{"compound": "TaPt", "space_group": "P4/nmm", "system": "neutral missing Ta atom (VTa), Pt-rich case, periodic cell with 32 atoms", "method": "DFT-r2SCAN", "formation energy [eV]": 2.3}
{"compound": "CsBr₃", "space_group": "R3̄m", "method": "DFT-PBEsol", "formation energy [eV per atom]": -1.1, "measured": "CsBr3 (Pnma): formation enthalpy -432.6 kJ/mol (298.15 K, National Bureau of Standards evaluation of measurements)"}
{"compound": "InGaSeTe", "system": "freestanding sheet", "method": "DFT-r2SCAN", "remark": "doubtful", "ionization energy [eV]": 5.2}
{"compound": "PdAl4Si", "space_group": "I41/amd", "system": "neutral Al vacancy, 48-atom cell", "method": "DFT-r2SCAN", "density of states within about 0.4 eV of the Fermi level [states/eV per atom]": 0.254}
{"compound": "Nb₂PdS₄", "space_group": "P1̄", "method": "WC", "density of states within about 0.4 eV of the Fermi level [states/eV per atom]": 0.530}
{"compound": "Hf₄Se(100)", "space_group": "I4̄2d", "system": "thickness t = 4.1 Å", "method": "DFT-r2SCAN", "mean distance to the nearest neighbour [Å]": 2.688, "distance between the film's outermost nuclei [Å]": 2.916, "shortest distance between two atoms [Å]": 2.659}
{"compound": "HfTaNbN3", "space_group": "P3m1", "method": "DFT-r2SCAN", "density of states within about 0.4 eV of the Fermi level [states/eV per atom]": 0.269}
{"compound": "LaAu10Ag2", "space_group": "P-1", "method": "DFT-r2SCAN", "density of states within about 0.4 eV of the Fermi level [states/eV per atom]": 0.285}